According to DFT (r2SCAN), a substitutional yttrium impurity at the scandium site ($\mathrm{Y_{Sc}}$) (14-fold site) in rhombohedral Sc$_{4}$PtCu$_{2}$Ga in #166 (1 in 16) has a DOS near E$_{F}$ (about ±0.4 eV) of 0.609 states/eV per atom.
According to hybrid DFT (HSE06), the (110) facet of orthorhombic Cs$_{2}$Pt$_{3}$Te$_{4}$ in #69 (9.0 Å film) (remark: doubtful: it includes the strain energy of another functional's geometry) has a specific surface energy of 0.73 J m-2.
According to PET-OMAD-S (machine-learned potential), a substitutional gold impurity at the rhodium site ($\mathrm{Au_{Rh}}$) in tetragonal VRh$_{2}$Ga in #123 (1 in 16) has a substitution energy E$_{sub}$ of 1.11 eV.
At the hybrid DFT (HSE06) level, the (101) facet of tetragonal Ba$_{2}$CaCu$_{2}$ZnO$_{6}$ in #123 (11.0 Å film) shows a calculated VBM–CBM gap of 0.00 eV.
According to GAM, the neutral aluminum vacancy ($\mathrm{V_{Al}}$) in rhombohedral Ga$_{4}$Al$_{3}$Sb$_{7}$ in #146 (28-atom cell, from the pure elements) (remark: doubtful: it includes the strain energy of another functional's geometry) has a formation enthalpy of 0.80 eV.
At the hybrid DFT (HSE06) level, TaW3 in Immm (remark: doubtful: it includes the strain energy of another functional's geometry) shows an enthalpy of formation of -0.10 eV/atom.
At the SOGGA level, rhombohedral Sn$_{2}$O$_{3}$ in #148 (remark: doubtful) shows a m$_{e}$* of 1.03 m₀.
At the DFT-PBEsol level, indium incorporated on the lead sublattice (In_Pb) (next to 2 S and 4 Te) in Pb6SSeTe4 in P1 (substitution level 1/18) shows a substitution energy E$_{sub}$ of 0.42 eV.
At the HSE12s level, the (10-10) facet of rhombohedral TaMo$_{7}$ in #166 (5.1 Å film) shows a calculated VBM–CBM gap of 0.00 eV.
At the DFT (r2SCAN) level, a substitutional silver impurity at the nickel site ($\mathrm{Ag_{Ni}}$) (site 2 of 4) in tetragonal Mn$_{2}$Fe$_{5}$Ni$_{7}$ in #123 (14.3% Ag) (remark: doubtful) shows a total spin moment m$_{s}$ of the cell of 25.08 Bohr magnetons.
At the DFT-PBEsol level, the (001) surface of V11Pt in Immm (18.7 Å film) shows a work function φ of 4.82 eV.
According to DFT (r2SCAN), AuAg4In in C2/m has an enthalpy of formation of -0.07 eV/atom.
According to DFT-PBEsol, ZrFe4Si2 in P42/mnm has a magnetization M of 0.43 μB/atom.
According to DFT (LDA), a substitutional arsenic impurity at the gold site ($\mathrm{As_{Au}}$) in hexagonal Hf$_{4}$AuGeN$_{2}$ in #187 (1 in 4) has a DOS near E$_{F}$ (about ±0.4 eV) of 0.392 states/eV per atom.
According to DFT-PBEsol, a substitutional magnesium impurity at the zirconium site ($\mathrm{Mg_{Zr}}$) in tetragonal BaZrO$_{3}$ in #140 (1 in 8) has a substitution energy E$_{sub}$ of 7.39 eV.
According to DFT (r2SCAN), the (10-10) facet of hexagonal Mg$_{2}$MnNi$_{3}$ in #194 (4.2 Å film) has a work function φ of 3.79 eV.
According to OFR2, tetragonal ScTi$_{2}$Ni$_{3}$ in #123 has a calculated VBM–CBM gap of 0.00 eV.
According to r2SCAN+rVV10, a substitutional magnesium impurity at the scandium site ($\mathrm{Mg_{Sc}}$) in orthorhombic LaLuSc$_{2}$O$_{6}$ in #44 (1 in 6) has a total spin moment m$_{s}$ of the cell of 0.943 Bohr magnetons and a largest on-site spin moment of 0.201 Bohr magnetons.
According to HISS, the (100) facet of tetragonal Ti$_{2}$IrSi$_{2}$ in #127 (12.2 Å film) (remark: doubtful: it includes the strain energy of another functional's geometry) has a specific surface energy of 2.55 J m-2.
At the DFT-PBEsol level, cubic AgTeF$_{6}$ in #225 shows a compression modulus of 46 GPa.
According to r2SCAN+rVV10, a neutral platinum-on-titanium antisite defect ($\mathrm{Pt_{Ti}}$) (site 1 of 4) in rhombohedral Ti$_{4}$Pt$_{4}$GeSi$_{3}$ in #160 (36-atom cell, from the pure elements) (remark: doubtful: it includes the strain energy of another functional's geometry) has a formation enthalpy of 4.32 eV.
According to MS-PBEl, the neutral zinc vacancy ($\mathrm{V_{Zn}}$) (next to 12 Zn) in monoclinic Zn$_{7}$Al in #12 (32-atom cell, Al-rich) (remark: doubtful: it includes the strain energy of another functional's geometry) has a formation enthalpy of 0.36 eV.
According to TASK, the (010) surface of Ag2CdSiSeTe3 in Cm (4.4 Å film) has an electron affinity χ of 2.70 eV.
At the hybrid DFT (HSE06) level, InGaAl4SbAs5 in Cm shows a V/N of 24.8 Å3/atom.
At the HISS level, orthorhombic CoPSe in #29 shows a calculated minimum direct band gap of 2.638 eV.
At the DFT (r2SCAN) level, wurtzite CdSe in P63mc shows a lattice parameter a of 4.343 Å, a c-axis lattice parameter of 7.083 Å, a calculated density of 5.492 g cm⁻³, an average nearest-neighbor distance of 2.657 Å and a separation of the closest pair of atoms of 2.657 Å. Experimentally, it has a = 6.05 Å and a density of 5.68 g/cm³ (hexagonal, single crystal, 293 K).
According to DFT (r2SCAN), the (110) facet of cubic CaYAuSn in #216 (5.2 Å film) has a specific surface energy of 0.67 J m-2.
At the hybrid DFT (HSE06) level, a substitutional tin impurity at the aluminum site ($\mathrm{Sn_{Al}}$) in hexagonal BaAlBO$_{3}$F$_{2}$ in #190 (1 in 6) shows a calculated largest E$_{g}$ near the Fermi energy of 3.988 eV, a calculated electronic gap between occupied and empty levels of 1.411 eV, a total spin moment m$_{s}$ of the cell of 1 Bohr magnetons and a largest on-site spin moment of 0.197 Bohr magnetons. As measured, undoped BaAlBO3F2 (P-62c) has an optical gap of 7.52 eV (UV absorption edge).
At the DFT (r2SCAN) level, orthorhombic CsMg$_{2}$Hg$_{2}$As$_{3}$ in #47 shows a V/N of 27.4 Å3/atom.
According to r2SCAN-L, a free-standing 2D crystal of TaMoReSe$_{6}$ has an IP of 5.15 eV.
According to hybrid DFT (HSE06), a neutral silicon-on-tin antisite defect ($\mathrm{Si_{Sn}}$) (site 1 of 7) in triclinic ordered Sn$_{0.4375}$Si$_{0.0625}$Ge$_{0.5}$ in #1 (32-atom cell) has a calculated electronic gap between occupied and empty levels of 0.146 eV.
According to DFT-PBEsol, Y substituting for Ba in Ba2CuO3 in Immm (10% Y) has a DOS near E$_{F}$ (about ±0.4 eV) of 0.179 states/eV per atom.